First-principles data

When CaCdF4 (P4/mmm) is calculated with DFT-PBE, the calculated smallest direct gap is 4.229 eV.

When PbZrO3 (P4mm) (on the lattice of PbTiO3) is calculated with DFT-PBEsol, the calculated smallest direct gap is 2.508 eV.

When RuSe₂ (Pnnm) (uniaxially strained by -1.6% along [010]) is calculated with GW (G0W0@PBE), the calculated smallest direct gap is 1.186 eV.

We ran DFT-HSE06 on ScGe₂SbTe₅ (P3m1) and found that its calculated smallest direct gap is 0.677 eV.

When zinc-blende MgO is calculated with HSE03, the calculated smallest direct gap is 4.956 eV. Experiment gives MgO (Fm-3m) a band gap of 7.8 eV (direct).

When GaN (Fmm2) is calculated with GW (G0W0@PBE), the calculated smallest direct gap is 2.674 eV. Experimentally, GaN (2H, P63mc) has a band gap of 3.39 eV (300 K).

We ran HSE06@PBE on WMoSe4 (P-6m2) (+2% biaxial strain in the (0001) plane) and found that its calculated smallest direct gap is 1.750 eV. Experiment gives unstrained WMoSe4 (alloy, P63/mmc) a smallest direct gap of 1.56 eV (optical absorption at room temperature).

We ran WC on ordered Hf₀.₂₅Zr₀.₇₅O₂ (Pmm2) and found that its calculated smallest direct gap is 4.172 eV.

We ran DFT-r2SCAN on ordered Ga₀.₆₂₅Sc₀.₃₇₅N (P3m1) (constrained to the Ga₅Al₃N₈ lattice) and found that its calculated smallest direct gap is 3.268 eV.

We ran HSE06@PBE on AsI₃ (R3̄) and found that its calculated smallest direct gap is 2.905 eV.

When Sn₃S₂Se₄ (R3) (P = 2 GPa) is calculated with GW (G0W0@PBE), the calculated smallest direct gap is 1.213 eV.

We ran HSE06@PBE on ordered In₀.₅Ga₀.₅S (P6̄m2) (+1.5% (0001) biaxial strain) and found that its calculated smallest direct gap is 1.500 eV.

We ran PBE0@PBE on fluorite CaF₂ (+1.5% [110] uniaxial strain, lateral dimensions fixed) and found that its calculated smallest direct gap is 10.38 eV. As measured, unstrained CaF2 (fluorite, Fm-3m) has a smallest direct gap of 11.7 eV (single crystal, Γ15-Γ1 interband transition, above exciton peak, reflection spectra).

We ran DFT-r2SCAN on Co₂CaO₄ (Pnma) (uniaxially strained by +0.5% along [100]) and found that its calculated smallest direct gap is 1.226 eV.

When BeZnO2 (P3m1) (+1.5% biaxial strain in the (0001) plane, other dimensions held) is calculated with GW (G0W0@PBE), the calculated smallest direct gap is 4.032 eV.

We ran vdW-DF-C09 on TiAl₂BaO₆ (P4/mmm) and found that its calculated smallest direct gap is 0.890 eV.

We ran GW (G0W0@PBE) on ScNbO4 (P-4m2) (on the lattice of YNbO4) and found that its calculated smallest direct gap is 3.040 eV. When unstrained ScNbO4 (monoclinic wolframite-type, P2/c) is measured, the band gap is 4.8 eV (powder, UV-vis diffuse reflectance).

When Mg3Al2N4 (C2/c) (-0.75% biaxial strain in the (010) plane) is calculated with GLLB-SC, the calculated smallest direct gap is 5.003 eV.

We ran DFT-HSE06 on 6H-SiC (P63mc) (+1.5% uniaxial strain along [0001]) and found that its calculated smallest direct gap is 4.125 eV. When unstrained SiC (3C, F-43m) is measured, the smallest direct gap is 6.0 eV (298 K).

We ran PBE+D3(BJ) on BiSbSeTe₂ (P1) (remark: doubtful: it relaxed to a cell whose proportions differ from the given one's by over 8%) and found that its calculated smallest direct gap is 0.176 eV.

We ran GW (G0W0@PBE) on BN (P-6m2) and found that its calculated smallest direct gap is 6.181 eV. Experimentally, BN (hexagonal layered, P63/mmc) has a smallest direct gap of 6.36 eV (film, 300 K, photocurrent excitation spectroscopy).

When S (P3₁21) (under biaxial strain of +2.4% in the (112̄0) plane, other dimensions fixed) is calculated with PBE+D4, the calculated smallest direct gap is 1.629 eV.

We ran DFT-PBE on SnSiO4 (Cmmm) (+5.4% shear strain between [100] and [001]) and found that its calculated smallest direct gap is 1.767 eV.

When GeSi3O8 (Immm) (+1.5% biaxial strain in the (010) plane) is calculated with HSE06@PBE, the calculated smallest direct gap is 5.397 eV.

We ran GW (G0W0@PBE) on Al2SeS (P-6m2) (+1.6% biaxial strain in the (0001) plane) and found that its calculated smallest direct gap is 3.157 eV.

When GeO2 (C2/c) (-0.5% biaxial strain in the (001) plane) is calculated with HSE06@PBE, the calculated smallest direct gap is 5.566 eV. In the lab, unstrained GeO2 (rutile, P42/mnm) shows a band gap of 4.68 eV.

When ordered Ga₀.₅Al₀.₅P₀.₅Sb₀.₅ (R3m) (-1% (0001) biaxial strain) is calculated with DFT-r2SCAN, the calculated smallest direct gap is 0.789 eV.

We ran GW (G0W0@PBE) on GeSi₂ (P3̄m1) (-2.4% (0001) biaxial strain) and found that its calculated smallest direct gap is 1.857 eV.

When HgCl (I4/mmm) (constrained to the HgBr lattice) is calculated with HSE06@PBE, the calculated smallest direct gap is 3.842 eV.

We ran PBE+D4 on ordered AlP₀.₅Sb₀.₅ (P4̄m2) and found that its calculated smallest direct gap is 0.626 eV.

We ran SCAN on ordered Cd₀.₂₅Zn₀.₇₅O (P3m1) and found that its calculated smallest direct gap is 0.478 eV. In the lab, Cd0.25Zn0.75O (alloy, P63mc) shows a band gap of 2.46 eV (film, near-band-edge luminescence).

When BiSbTe₃ (P2₁/m) (-1% (001) biaxial strain) is calculated with DFT (LDA), the calculated smallest direct gap is 0.146 eV.